Q: What does r2SCAN give for trigonal WSiC2 (No. 156)?
A: The E_f is 0.2 eV atom⁻¹.

Task: estimate the r2SCAN result for trigonal PdAgSnSb (No. 156) (remark: without LO-TO splitting).
Answer: highest optical phonon frequency at Γ 180 cm-1

Task: estimate the LAK result for rhombohedral KNbO3 (R3m) (-1.5% biaxial strain in the (0001) plane) (remark: doubtful).
Answer: directionally averaged hole effective mass (harmonic mean) 1.690 m_e

When Au (Fm-3m) is measured, the volume is 16.96 Å³/atom (diffraction).
Task: estimate the PBEsol result for body-centered cubic Au (remark: doubtful).
Answer: V/N 17 Å³ per atom

Q: What does PBE give for Hf2Pd (I4/mmm) (-0.5% biaxial strain in the (001) plane)?
A: The calculated E_gap is 0.0 eV.

Experiment gives TiRu (Pm-3m) a volume of 14.42 Å³/atom (diffraction).
Task: estimate the PET-OMAD-S (machine-learned potential) result for CsCl-type TiRu.
Answer: V/N 14 Å³ per atom

Experiment gives unstrained LiCl (Fm-3m) a band gap of 9.4 eV.
Q: What does HSE06@PBE give for B1 LiCl (+1.5% equibiaxial strain in (110))?
A: The calculated minimum direct band gap is 7.562 eV.

Q: What does PBEsol give for trigonal ordered Mg0.5Zn0.5Te (No. 156)?
A: The calculated E_gap is 1.3 eV.

Q: What does PBEsol give for hexagonal AuLi (No. 194)?
A: The product of resistivity and electron mean free path along the c direction is 7.811 10⁻¹⁶ Ω m².

Q: What does PBEsol give for TiP-type ZrAs (+1.2% equibiaxial strain in (0001))?
A: The (0001) out-of-plane strain is -1.100 %.

Q: What does r2SCAN give for hcp Re (P63/mmc) (+1.2% biaxial strain in the (0001) plane) (remark: without LO-TO splitting)?
A: The highest optical phonon frequency at Γ is 107 cm-1.

Measurements on ZrN (Fm-3m) find a plasma energy of 8.07 eV (at room temperature, by spectroscopic ellipsometry, on an epitaxial film).
Task: estimate the PBEsol result for B1 ZrN.
Answer: density of states within about 0.4 eV of the Fermi energy 0.323 states/eV per atom, direction-averaged Drude plasma frequency 8.927 eV and direction-averaged ρλ 6.540 10⁻¹⁶ Ω m²

When W (Im-3m) is measured, a = 3.165 Å (powder, X-ray diffraction standard value) and the density is 19.26 g/cm³ (polycrystal, drawn wire, annealed at 1525-2500 C).
Task: estimate the PBEsol result for body-centered cubic W.
Answer: cell parameter a 3.156 angstrom, density ρ 19.42 g/cm³, mean nearest-neighbor separation 2.733 angstrom and mean nearest-neighbour (NN) distance of tungsten for a coordination number of 8 2.733 angstrom

In experiments on MgB2 (P6/mmm) at ambient pressure, the resistivity is 16 μΩ cm (single crystal, 270 K, approximate).
Task: estimate the PBEsol result for AlB2-type MgB2 (P6/mmm) (at 5 GPa).
Answer: bulk resistivity at room temperature 5 μΩ·cm

Measurements on unstrained InP (F-43m) find a hole mass of 0.4 m_e (298 K).
Q: What does LDA give for cubic InP (No. 216) (-1% equibiaxial strain in (111))?
A: The directionally averaged hole effective mass (harmonic mean) is 0.109 m_e, the energy relative to the unstrained structure is 2.312 meV per atom and the mean in-plane stress σ_∥ (positive = tensile) is -1.507 GPa.

In the lab, BaS (NaCl type, Fm-3m) at ambient pressure shows a smallest direct gap of 3.94 eV (single crystal, 2 K, direct gap at X point).
Q: What does GW (G₀W₀@PBE) give for NaCl-type BaS (at 1 GPa)?
A: The calculated minimum direct band gap is 3.557 eV.